## AgCuPt10 (space group Cm)
DFT (r2SCAN) results
volume: 15 Å³ per atom

## NbIr5 (space group P2/m)
r2SCAN+rVV10 results
volume: 15 Å³ per atom

## InTlNi6Y4Ge8 (space group I-42m)
PET-OMat-S (machine-learned potential) results
volume: 18 Å³ per atom

## In3Se2S2 (space group C2/m)
DFT-PBEsol results
volume: 23 Å³ per atom

## PdIrCo2Si2 (space group P-4m2)
DFT (r2SCAN) results
volume: 14 Å³ per atom

## Nb3WCo2 (space group P4/mmm)
DFT-PBEsol results
volume: 15 Å³ per atom

## RbAuO2 (space group P21/m)
DFT (r2SCAN) results
volume: 22 Å³ per atom
measured: RbAuO2 (Cmcm): volume = 20.89 Å³/atom (diffraction)

## GaHf2N (space group R3m)
DFT (r2SCAN) results
volume: 15 Å³ per atom

## Pt4S3Se3Te2 (space group Cm)
rVV10 results
volume: 22 Å³ per atom

## Sr4Po3S (space group Pm-3m)
hybrid DFT (HSE06) results
volume: 37 Å³ per atom

## InAl2Si3C3N3 (space group P31m)
WC results
volume: 11 Å³ per atom

## Pd6Au3In2Sb (space group Immm)
DFT (r2SCAN) results
volume: 17 Å³ per atom

## Al4In8P6SbAs5 (space group Cm)
PET-OMat-S (machine-learned potential) results
volume: 26 Å³ per atom

## Sn5Sr3 (space group Cmcm)
HISS results
volume: 32 Å³ per atom
measured: volume = 30.90 Å³/atom (diffraction)

## Hg2Cd3SeTe4 (space group R3m)
DFT (r2SCAN) results
volume: 34 Å³ per atom

## Y2GaAu (space group Amm2)
PET-OMAD-S (machine-learned potential) results
volume: 23 Å³ per atom

## CaMg2Tl4Al2 (space group C2/m)
WC results
volume: 24 Å³ per atom

## GaInAg2Mg4S8 (space group Amm2)
PET-OMat-S (machine-learned potential) results
volume: 23 Å³ per atom

## Ni5Ti3 (space group P4/mmm)
DFT-PBEsol results
volume: 12 Å³ per atom

## NbTi (space group P4/mmm)
PET-OMAD-S (machine-learned potential) results
remark: doubtful: it relaxed to a cell whose proportions differ from the given one's by over 8%
volume: 17 Å³ per atom

## AcSrO2I (space group I4mm)
DFT (r2SCAN) results
volume: 26 Å³ per atom

## Sn6InRh4 (space group I-42m)
PET-MAD-S 1.6 (machine-learned potential) results
volume: 21 Å³ per atom

## RuFe2Cr12 (space group I4/m)
DFT (r2SCAN) results
volume: 11 Å³ per atom

## IrLi2Br5Cl (space group P1)
rev-vdW-DF2 results
volume: 24 Å³ per atom